DFT results

MnTe (manganese telluride) in #63, uniaxial [010] strain of +2.4% | PBEsol | calculated band gap: 0.00 eV; vs lab value: unstrained MnTe (P63/mmc): band gap = 1.27 eV
Ta3NbC4 in I4/mmm, -2.25% uniaxial strain along [100], other dimensions held | PBEsol | calculated band gap: 0.00 eV
TiO2 (titanium dioxide) in #137, under an applied pressure of 4 GPa | SCAN | calculated band gap: 2.81 eV; vs lab value: TiO2 (phase not stated) at ambient pressure: band gap = 3.2 eV
Pb2Si3C4Ge in #156, +0.75% isotropic strain within the (0001) plane | rev-vdW-DF2 | calculated band gap: 0.00 eV
nitratine (sodium nitrate), under an applied pressure of 8 GPa | GW (G0W0 from PBEsol) | calculated band gap: 7.06 eV
Na2MgSiO4 in C2221 | LAK | calculated band gap: 4.41 eV
InB2N3 in #42, cell parameters taken from GaB2N3 | r²SCAN+SOC | calculated band gap: 2.93 eV
Sr2HfPbO6 in #123, cell parameters taken from Sr2HfTiO6 | HSEsol (remark: doubtful: the pseudopotential, basis or grid may have caused an error) | calculated band gap: 2.96 eV
InSbSeTe2, two-dimensional crystal | HSE06 | calculated band gap: 1.15 eV
AgBiCl4 in #12 | B3LYP | calculated band gap: 2.85 eV
PdNiSi2 in #31, cell parameters taken from PdNiGe2 | vdW-DF | calculated band gap: 0.00 eV
rock-salt MgSe in Fm-3m, +1.5% uniaxial strain along [110] | GW (G0W0 from PBE) | calculated band gap: 2.68 eV; vs lab value: unstrained MgSe (zinc blende, F-43m): band gap = 4.05 eV (300 K)
MgSn3O4 in #99, under an applied pressure of 3 GPa | PBE+U | calculated band gap: 0.43 eV
ordered WS1.75Se0.25 in #156, +1% isotropic strain within the (0001) plane | PBE+D3(BJ) | calculated band gap: 0.69 eV
ScNbO4 in P-4m2 | PBE0 | calculated band gap: 4.01 eV; vs lab value: ScNbO4 (P2/c): optical gap = 4.8 eV (from a fit with excitons, not a Tauc plot, at room temperature, by diffuse reflectance, on a powder)
VOF3 (vanadium(V) oxyfluoride) in #30, +1.5% isotropic strain within the (100) plane | r2SCAN | calculated band gap: 2.43 eV
AgAl3 in #65, cell parameters taken from CuAl3 | PBE | calculated band gap: 0.00 eV
InGaAlAs3 in #8 | HSE06@PBE | calculated band gap: 0.88 eV
ordered GaTe0.5S0.5 in #69, under an applied pressure of 1.5 GPa | HSE06 | calculated band gap: 0.16 eV
ZrTiSn2S8, two-dimensional crystal, biaxial strain ε_∥ = +0.75% | HSEsol | calculated band gap: 1.64 eV
h-boron nitride in #194, uniaxial [1-100] strain of +3.6% | GFN1-xTB (tight binding) | calculated band gap: 3.23 eV; vs lab value: unstrained BN (hexagonal, P63/mmc): band gap = 6.5 eV (approximate)
Li2ClF in #123 | AM05 | calculated band gap: 6.58 eV
Pd2TeSeS2 in Pc, +2.4% uniaxial strain along [001] | HSE06 | calculated band gap: 1.32 eV
Cu2NiSnS4 (copper nickel tin sulfide) in #42 | PBEsol | calculated band gap: 0.00 eV; vs lab value: Cu2NiSnS4 (phase not stated): optical gap = 1.35 eV (direct, Cu-rich and Ni-poor film, Tauc plot)